## orthorhombic RuAlLa [#74], +2.25% biaxial strain in the (001) plane
DFT-PBE results
d$_{max}$ from La to its first coordination shell: 2.763 Å
ε$_{⊥}$ (normal to the (001) plane): -2.109 %

## VHfS2Se2, sheet, +1% uniaxial strain along a shortest lattice vector
PW91 results
total magnetic moment per atom: 0.2 Bohr magnetons per atom

## monoclinic Sn$_{2}$In$_{2}$Au [#12]
DFT-PBE results
shortest bond length from Au to its first coordination sphere: 2.968 Å
d$_{max}$ from Au to its first coordination shell: 3.367 Å

## cubic InTe [#225]
DFT-r2SCAN results
unit-cell edge length a: 6.232 Å
ρ$_{calc}$: 6.653 g cm⁻³
mean nearest-neighbour (NN) spacing: 3.116 Å
shortest bond length from Te to its first coordination sphere: 3.116 Å
d$_{max}$ from Te to its first coordination shell: 3.116 Å
measured: a = 6.177 Å (298 K); InTe (tetragonal, I4/mcm): density 6.29 g/cm³

## GaAlAsSb [R3m], +2% biaxial strain in the (0001) plane
PBE+D3(BJ) results
wavenumber of the lowest-lying optical phonon at the Brillouin zone centre (negative if imaginary): 53.18 cm-1

## cubic Mn [#213]
DFT-PBEsol results
density of states within about 0.4 eV of the Fermi energy: 1.454 states/eV per atom

## BaPbZr2O6 [Pmm2]
DFT-PBEsol results
unit-cell edge length a: 4.166 Å
lattice parameter b: 8.324 Å
c: 4.202 Å
ρ$_{calc}$: 7.099 g cm⁻³
mean nearest-neighbour (NN) spacing: 2.179 Å

## rhombohedral Pb$_{3}$BiRb$_{2}$ [#166]
revPBE results
remark: without LO-TO splitting
highest phonon wavenumber at q = 0 (without LO–TO splitting): 78 cm-1

## tetragonal MnSnBa$_{2}$O$_{6}$ [#123]
DFT-HSE06 results
remark: not the ground state
maximum site-projected spin moment: 2.720 Bohr magnetons

## monoclinic TaVTe$_{4}$ [#10]
DFT-PBEsol results
density of states within about 0.2 eV of the Fermi energy: 0.594 states/eV per atom
spin polarisation in the vicinity of the Fermi level: 10.31 %
maximum site-projected spin moment: 1.200 Bohr magnetons

## cubic TiBaO$_{3}$, +2% uniaxial strain along [001]
DFT-HSE06 results
calculated energy gap: 3.0 eV
measured: unstrained TiBaO3 (Pm-3m): band gap 3.41 eV (thermal gap from high-temperature equilibrium conductivity (above 600 C), conductivity minimum vs PO2)

## RuNiAl2 [P4/mmm], -1.5% uniaxial strain along [100]
revPBE results
density of states within about 0.2 eV of the Fermi energy: 0.349 states/eV per atom
average v$_{F}$: 5.317 10⁵ m/s

## monoclinic In$_{2}$CdSe$_{2}$Te$_{2}$ [#5], +1.5% uniaxial strain along [100]
DFT-PBE results
unit-cell edge length a: 8.783 Å
lattice parameter b: 12.01 Å
c: 6.241 Å
ρ$_{calc}$: 5.296 g cm⁻³
mean nearest-neighbour (NN) spacing: 2.712 Å
shortest bond length from Te to its first coordination sphere: 2.823 Å

## half-Heusler BiNiSc
DFT-r2SCAN results
bulk modulus: 99 GPa

## orthorhombic ordered W$_{0.5}$Mo$_{0.5}$ [#40]
DFT-PBEsol results
unit-cell edge length a: 5.000 Å
lattice parameter b: 7.101 Å
c: 7.103 Å
ρ$_{calc}$: 14.74 g cm⁻³
mean nearest-neighbour (NN) spacing: 2.579 Å
shortest bond length from Mo to its first coordination sphere: 2.500 Å

## α-cristobalite SiO$_{2}$ [#92], -1.2% uniaxial strain along [100]
PBE0@PBE results
calculated minimum direct band gap: 8.206 eV
measured: unstrained SiO2 (P42/mnm): optical gap 8.75 eV (single crystal, 290 K, optical absorption threshold)

## ZnCl2 [P42/nmc]
SevenNet-0+D3(BJ) (machine-learned potential) results
G$_{VRH}$: 8.65 GPa
E$_{VRH}$: 22.25 GPa
second-order elastic constant C$_{11}$: 54.14 GPa
second-order elastic constant C$_{12}$: 1.05 GPa
second-order elastic constant C$_{13}$: 11.41 GPa
second-order elastic constant C$_{33}$: 16.85 GPa

## zinc-blende ZnS [#216], +1.5% biaxial strain in the (001) plane
HSE06@PBE results
calculated minimum direct band gap: 3.043 eV
measured: ZnS (sphalerite, F-43m): band gap 3.8 eV (p-type)

## rhombohedral MoSTe [#160], -1.6% biaxial strain in the (0001) plane
optB88-vdW results
wavenumber of the lowest-lying optical phonon at the Brillouin zone centre (negative if imaginary): 157.6 cm-1

## InAlO3 [P63/mmc], on the lattice of InGaO3
PET-OMat-S (machine-learned potential) results
remark: without LO-TO splitting
highest phonon wavenumber at q = 0 (without LO–TO splitting): 680 cm-1

## rhombohedral HgCaMg$_{2}$S$_{4}$ [#160]
DFT-PBE results
calculated minimum direct band gap: 1.631 eV

## Ca2HfSnO6 [P4/mmm]
SevenNet-0+D3(BJ) (machine-learned potential) results
remark: without LO-TO splitting
highest phonon wavenumber at q = 0 (without LO–TO splitting): 822 cm-1

## In2GaAs2P5 [R3m]
DFT-HSE06 results
calculated energy gap: 0.0 eV

## orthorhombic BiFe [#63]
DFT-PBE results
remark: not the ground state
ΔE$_{f}$: 0.4 eV atom⁻¹